Calculations on Au4In3Sb3 (P3m1) (+2% biaxial strain in the (0001) plane) with DFT (PBEsol) yield a volume per atom of 24 A^3/atom.

With HSE06 hybrid DFT, we obtain for Ta7Ni6 (R-3m) a volume per atom of 14 A^3/atom.

Calculations on Ba4AgP (P2/m) with r2SCAN meta-GGA yield a volume per atom of 51 A^3/atom.

Calculations on In3AlN2As2 (Cm) with r2SCAN meta-GGA yield a volume per atom of 20 A^3/atom.

With rVV10, we obtain for HfV2SnS8 (P2/m) a volume per atom of 21 A^3/atom.

With SevenNet-l3i5 (machine-learned potential), we obtain for Ni5Cu7 (Cmmm) a volume per atom of 11 A^3/atom.

With PET-MAD-S 1.6+D3(BJ) (machine-learned potential), we obtain for LaY3Hf4O14 (R-3m) (-0.5% biaxial strain in the (0001) plane) a volume per atom of 13 A^3/atom.

Calculations on PbSnO3 (I4/mcm) (-0.75% biaxial strain in the (001) plane) with r2SCAN meta-GGA yield a volume per atom of 13 A^3/atom. Experimentally, unstrained PbSnO3 (Fd-3m) has a volume of 15.39 Å³/atom (diffraction).

With r2SCAN+D3(BJ), we obtain for C4H8N3O4As (P1) a volume per atom of 10 A^3/atom.

Calculations on Ca3Cu7MgZn (R3m) with r2SCAN meta-GGA yield a volume per atom of 17 A^3/atom.

With rSCAN, we obtain for NaCl-type indium monotelluride (+2.4% uniaxial strain along [111]) a volume per atom of 30 A^3/atom. When unstrained InTe (Fm-3m) is measured, the volume is 29.22 Å³/atom (diffraction).

Calculations on CoTiAl6 (P-6m2) with MACE-MPA-0 (machine-learned potential) yield a volume per atom of 15 A^3/atom.